Calculated properties

HSE gives Cl2Fe2MgMo2O8 in C2/m a theoretical Eg (direct) of 2.55 eV.
HSE gives AlInTe4Zn in P2/m a theoretical Eg (direct) of 1.26 eV.
HSE gives Ca3O7Zr2 in Cmcm a theoretical Eg (direct) of 5.04 eV.
When Cs2Te (Pnma) is measured, the band gap is 3.3 eV and the density is 4.3 g/cm³ (pycnometric). HSEsol predicts that Cs2Te in Pnma has a theoretical Eg (direct) of 2.56 eV, a theoretical band gap including spin-orbit coupling of 2.40 eV, a mass density of 4.30 g/cc and an energy relative to competing phases of 8 meV atom⁻¹.
HSE gives In5RbS8 in C2/m a theoretical Eg (direct) of 2.53 eV.
HSE predicts that CuInMg2Se4 in I-4 has a theoretical Eg (direct) of 1.89 eV.
HSE gives AgGaHg2S4 in I-42m a theoretical Eg (direct) of 1.17 eV.
HSE gives Cs3Nd(PO4)2 in P21/m (remark: 4f levels left out) a theoretical Eg (direct) of 6.66 eV and a theoretical band gap including spin-orbit coupling of 6.53 eV.
r²SCAN predicts that monazite-type CrO4Sr has a theoretical Eg (direct) of 3.15 eV.
HSE predicts that Mg2O4Pb in Fd-3m has a theoretical Eg (direct) of 2.12 eV.
r2SCANh predicts that pyrochlore Lu2V2O7 in Fd-3m has a theoretical Eg (direct) of 1.56 eV, a mass density of 7.77 g/cc and an energy relative to competing phases of 39 meV atom⁻¹.
Experimentally, GeO3Sr (C2/c) has a band gap of 5.2 eV (optical transmission). Experimentally, GeO3Sr (cubic perovskite, Pm-3m) has a smallest direct gap of 3.5 eV. HSE predicts that pseudowollastonite-type GeO3Sr has a theoretical Eg (direct) of 5.34 eV and a theoretical band gap including spin-orbit coupling of 5.29 eV.
r2SCAN+U predicts that LiO10V4 in P1 has a theoretical Eg (direct) of 0.92 eV.
HSE predicts that Cd2STe in P3m1 has a theoretical Eg (direct) of 0.89 eV.
HSE predicts that Gd3InO6 in Ia-3 has a theoretical Eg (direct) of 3.74 eV.
HSE predicts that AgBaBiSe3 in Cmcm has a theoretical Eg (direct) of 1.98 eV.
Experimentally, TeZn (F-43m) has a band gap of 2.26 eV (cubic, 300 K), a band gap of 2.26 eV (298 K) and a density of 5.636 g/cm³ (zincblende). r2SCANh predicts that zinc-blende TeZn has a theoretical Eg (direct) of 2.34 eV, a theoretical band gap including spin-orbit coupling of 2.06 eV, a mass density of 5.61 g/cc and an energy relative to competing phases of -428 meV atom⁻¹.
HSE gives Cd2MgTe4Zn in I-42m a theoretical Eg (direct) of 2.06 eV.
HSE predicts that orthorhombic GeSr2 in Pnma has a theoretical Eg (direct) of 0.78 eV.
In the lab, Cu2S4SnZn (tetragonal, I-4) shows a density of 4.61 g/cm³. HSE predicts that wurtzstannite Cu2S4SnZn has a theoretical Eg (direct) of 1.34 eV, a theoretical band gap including spin-orbit coupling of 1.34 eV, a mass density of 4.51 g/cc and an energy relative to competing phases of 7 meV atom⁻¹.
HSE gives CuS3TiTl in Cmcm a theoretical Eg (direct) of 0.55 eV.
HSE gives GdI6K2Tl in C2 a theoretical Eg (direct) of 3.99 eV and a theoretical band gap including spin-orbit coupling of 3.56 eV.
HSE gives Cu2MgSiTe4 in I-42m a theoretical Eg (direct) of 1.65 eV and a theoretical band gap including spin-orbit coupling of 1.35 eV.
r2SCAN+rVV10 gives Cu2MgSiSe3S in Cm a theoretical Eg (direct) of 1.48 eV.
As measured, In0.5Ga1.5O3 (alloy, monoclinic beta-Ga2O3 type (dominant), C2/m) has a band gap of 4.55 eV (film). HSE predicts that Ga3InO6 in Cm has a theoretical Eg (direct) of 3.62 eV, a mass density of 5.93 g/cc and an energy relative to competing phases of 94 meV atom⁻¹.
HSE gives AlCuSSe in Cc a theoretical Eg (direct) of 2.68 eV, a mass density of 4.14 g/cc and an energy relative to competing phases of 6 meV atom⁻¹.
As measured, Li2O3Si (Cmc21) has a density of 2.48 g/cm³. HSE gives Li2O3Si in Cmc21 a theoretical Eg (direct) of 7.49 eV, a mass density of 2.54 g/cc and an energy relative to competing phases of -38 meV atom⁻¹.
HSE predicts that CuGaMgSe3 in Cm has a theoretical Eg (direct) of 1.39 eV and a theoretical band gap including spin-orbit coupling of 1.37 eV.
HSE gives Na2TeO4 in P21/c a theoretical Eg (direct) of 3.99 eV.
HSE gives CoO6Pt3 in Cmmm a theoretical Eg (direct) of 1.34 eV.
HSE gives HfO6V2 in C2/m a theoretical Eg (direct) of 3.01 eV, a mass density of 5.09 g/cc and an energy relative to competing phases of 19 meV atom⁻¹.
Experiment gives Ag2CdGeS4 (orthorhombic, Pmn2_1, Pmn21) a density of 4.8334 g/cm³ (X-ray density). Experiment gives Ag2CdGeS4 (Pna21) a band gap of 2.32 eV (UV/vis/NIR diffuse reflectance). HSE gives Ag2CdGeS4 in I-42m a theoretical Eg (direct) of 1.66 eV, a mass density of 4.72 g/cc and an energy relative to competing phases of 16 meV atom⁻¹.